First-principles data

| Compound | Symmetry | Case | Functional | Remark | Result | expt. |
|---|---|---|---|---|---|---|
| (100) tetragonal VNi2Ga surface | I4/mmm | 5.9-Å-thick slab | LDA | doubtful: it includes the strain energy of another functional's geometry | surface energy 2.31 J/m2 | - |
| (010) monoclinic FrRbCu2Te2 surface | Cm | 4.3-Å-thick slab | HSE06 | - | electron affinity 2.14 eV | - |
| hexagonal CsMgBr3 (cesium magnesium tribromide) | P63/mmc | (10-10) facet, 19.6-Å-thick slab | LAK | - | calculated smallest direct gap 5.034 eV | - |
| BaNb2O6 | C2/m | neutral Ba interstitial, 27-atom cell | r²SCAN | - | calculated widest gap near the Fermi level 2.479 eV; calculated gap between filled and empty levels 0.840 eV | undoped BaNb2O6 (C2221): band gap = 3.77 eV (powder, diffuse reflectance) |
| orthorhombic CdH2F4 | Fddd | - | PBEsol | - | onset of strong absorption (10 per μm) 5.872 eV; reflectance at 589 nm 4.230 %; refractive index at 589 nm 1.518; extinction coefficient at 589 nm 0.000; refractive index at 193 nm 1.724; extinction coefficient at 193 nm 0.246 | - |
| LaAu7Zn5 | C2 | neutral Au vacancy (next to 6 Au, 2 La and 4 Zn), 26-atom cell | N12 | - | density of states within about 0.4 eV of the Fermi level 0.378 states/eV per atom | - |
| (110) tetragonal TaWMo2 surface | P4/mmm | 6.7-Å-thick slab | r2SCAN+SOC | - | work function 4.75 eV | - |
| rhombohedral VSn2Se6 | R-3 | - | rVV10 | not the ground state; doubtful | bulk modulus 41 GPa | - |
| (11-20) rhombohedral ordered Cd0.25Zn0.75Se0.5Te0.5 surface | R3m | 8.4-Å-thick slab | HSE06 | - | ionization energy 6.01 eV | - |
| TlHgGaF6 | P312 | - | SevenNet-l3i5 (machine-learned potential) | - | formation energy -2.12 eV/atom | - |
| tetragonal BaAuAl6 | P4/mmm | - | MS1 | - | density of states within about 0.4 eV of the Fermi level 0.249 states/eV per atom | - |
| Ta2WAl | P4/mmm | neutral Ta-on-Al antisite, 32-atom cell, from the pure elements | r²SCAN | - | formation energy 0.59 eV | - |
| (100) tetragonal Pb4GeSe5 surface | I4 | 9.5-Å-thick slab | PBEsol | - | electron affinity 3.71 eV | - |
| rhombohedral ordered Hf0.25Zr0.25Ti0.5N | R-3m | Nb replacing Hf (Nb_{Hf}), site fraction 1/4 | HSE06 | - | density of states within about 0.4 eV of the Fermi level 0.311 states/eV per atom | - |
| ScCr6Ge6 | P6/mmm | (10-11) surface, 3.8 Å film | HISS | doubtful: it includes the strain energy of another functional's geometry | surface energy 1.85 J/m2 | - |
| orthorhombic Pd4BiAs3 | Imm2 | - | PET-MAD-S 1.6 (machine-learned potential) | - | lowest optical phonon at the zone centre (negative if imaginary) 57.94 cm⁻¹ | - |
| tetragonal ZrRhCuSi2 | I-4m2 | - | PET-MAD-S 1.6 (machine-learned potential) | - | shear modulus (Hill average) 67.92 GPa; Young's modulus (Hill average) 180.1 GPa; elastic constant C11 226.8 GPa; elastic constant C12 140.5 GPa; elastic constant C13 134.9 GPa; elastic constant C33 280.1 GPa | - |
| triclinic Sb2SeTe2 | P-1 | neutral missing Sb atom (v_{Sb}) (next to 1 Se and 5 Te), 30-atom host supercell | r2SCAN+D3(BJ) | - | mean outward shift of the defect site's first shell of neighbours -0.023 Å; largest shift of a host atom 0.222 Å | - |
| (101) tetragonal Hf2MnB2 surface | P4/mbm | 8.7-Å-thick slab | SevenNet-l3i5 (machine-learned potential) | - | surface energy 2.94 J/m2 | - |
| Pt2Se3Te | C2/m | Sb substituting for Pt (next to 5 Se and 1 Te), 1 in 12 | r²SCAN | doubtful: it includes the strain energy of another functional's geometry | substitution energy 0.94 eV | - |
| MgBeSe2 | P3m1 | (11-20) surface, 7.8 Å film | r²SCAN | - | mean distance to the nearest neighbour 2.274 Å; distance between the film's outermost nuclei 6.556 Å; shortest distance between two atoms 2.151 Å | - |
| cubic YNp3Sb4 | Pm-3m | - | PBEsol | - | calculated band gap 0.00 eV | - |
| Sc5Al3 | P4/mmm | (110) surface, 8.8 Å film | HSE06 | - | density of states within about 0.2 eV of the Fermi level 0.741 states/eV per atom | - |
| Hf3Se4Te2 | C2/m | - | PET-OMat-S (machine-learned potential) | doubtful: it includes the strain energy of another functional's geometry | formation energy -1.16 eV/atom | - |